Calculated properties

* orthorhombic AcB2Cl (Immm): r2SCAN+rVV10 net magnetization 0.0 μB per atom
* rhombohedral RbLi5Sb2 (R-3m): r2SCAN meta-GGA ρ 3.26 g/cm³, energy above the convex hull of competing phases 26 meV/atom, E_coh 2.39 eV/atom
* tetragonal Cs2Tl3Zn2F9 (I4/mmm): an optimally tuned hybrid (PBE-based) tuned SR EXX fraction 58.8 %, spread of the Wannier function used for tuning 1.23 Å²
* triclinic NiVOF5 (P-1): r2SCAN+U+rVV10 ρ 4.01 g/cm³, energy above the convex hull of competing phases -10 meV/atom
* orthorhombic W2C: r2SCAN meta-GGA ρ 16.89 g/cm³, energy above the convex hull of competing phases 110 meV/atom, E_coh 7.86 eV/atom, Fermi-level density of states 0.45 per eV per atom [measured: W2C (hexagonal): density 17.34 g/cm³ (theoretical density), cohesive energy 8.44 eV per atom (atomization energy from thermochemical data at 298 K)]
* monoclinic Eu2BrClF2 (P2_1/m): r2SCAN meta-GGA formation energy -3.3 eV/atom
* orthorhombic EuAsCl (Pnma): DFT (PBE) computed electronic band gap 0.1 eV
* hexagonal Na2PtP (P6_3/mmc): r2SCAN meta-GGA formation energy -0.5 eV/atom
* monoclinic RbSeBr3 (P2_1/m): r2SCAN+rVV10 ρ 3.99 g/cm³, energy above the convex hull of competing phases 92 meV/atom, E_coh 2.45 eV/atom
* monoclinic Nb2ClF7 (Cm): r2SCAN+rVV10 cell volume per atom 16 Å3/atom
* half-Heusler LiMgAs: HSE06 hybrid DFT net magnetization 0.0 μB per atom
* Li4FeO5 (I4/m): r2SCAN+U ρ 3.29 g/cm³, Fermi-level density of states 0.271 per eV per atom
* trigonal LiCrVF6 (P321): r2SCAN+U (remark: the magnetic order is undecided) net magnetization 0.7 μB per atom
* trigonal InSeI (P3m1): r2SCAN+rVV10 formation energy -0.6 eV/atom
* tetragonal Rb2AgNbS4 (I-4): r2SCAN meta-GGA ρ 3.46 g/cm³, energy above the convex hull of competing phases 65 meV/atom, E_coh 3.97 eV/atom
* trigonal Hf2N2S (P-3m1): r2SCAN meta-GGA electronic dielectric permittivity εel (r2SCAN meta-GGA) 7.92
* orthorhombic Ca2LuF7 (Aem2): r2SCAN meta-GGA formation energy -4.3 eV/atom
* orthorhombic LaPd2Be (Cmcm): r2SCAN meta-GGA formation energy -0.6 eV/atom
* monoclinic Cs2NiCoO4 (C2): r2SCAN+U formation energy -1.3 eV/atom
* hexagonal GdPt2Sn (P6_3/mmc): r2SCAN+rVV10 formation energy -1.0 eV/atom
* monoclinic Rb2ZrSnS4 (C2/c): r2SCAN+rVV10 formation energy -1.4 eV/atom
* defect chalcopyrite CdIn2Te4: G₀W₀@r2SCAN (with r2SCAN's spin-orbit coupling added) computed spin-orbit-corrected G0W0 minimum direct gap 1.60 eV, computed direct QP gap minus fundamental QP gap (G_0W_0, SOC included) 0.00 eV
* monoclinic Cs3Fe3O4(SeO3)2 (C2): DFT (PBE) cell volume per atom 24 Å3/atom
* famatinite Cu3SbS4 (I-42m): r2SCAN meta-GGA cell volume per atom 19 Å3/atom [measured: volume 19.49 Å³/atom (diffraction)]
* Y4SbO4Br (Cmmm): r2SCAN+rVV10 computed electronic band gap 1.7 eV
* Ho5In3 (P4/mbm): r2SCAN meta-GGA (remark: 4f moments left out; the magnetic order is undecided) maximum local magnetic moment 0.20 μB, saturation magnetisation μ_0M_s 0.04 T, unsigned degree of spin polarisation at EF 3 %
* tetragonal LiSrAs (P4/nmm): r2SCAN meta-GGA cell volume per atom 23 Å3/atom [measured: LiSrAs (Pnma): volume 23.13 Å³/atom (295 K, diffraction)]
* orthorhombic CaTiFe4P4 (Amm2): r2SCAN+rVV10 net magnetization 0.1 μB per atom
* Cs2Ti2Si2O9 (P-3m1): r2SCAN meta-GGA net magnetization 0.0 μB per atom
* hexagonal Ti5As3 (P6_3/mcm): r2SCAN meta-GGA (remark: the magnetic order is undecided) net magnetization 0.2 μB per atom
* trigonal Ca3Si4 (P-3m1): r2SCAN meta-GGA ρ 2.18 g/cm³, energy above the convex hull of competing phases 180 meV/atom, E_coh 3.91 eV/atom, Fermi-level density of states 0.32 per eV per atom
* orthorhombic CoMn2O4 (Imma): r2SCAN+rVV10 maximum local magnetic moment 3.79 μB, saturation magnetisation μ_0M_s 0.80 T, unsigned degree of spin polarisation at EF 100 %, lowest energy among non-FM spin configurations, referenced to FM -90 meV per magnetic atom [measured: CoMn2O4 (spinel): saturation moment per atom 0.014 μB (4 K)]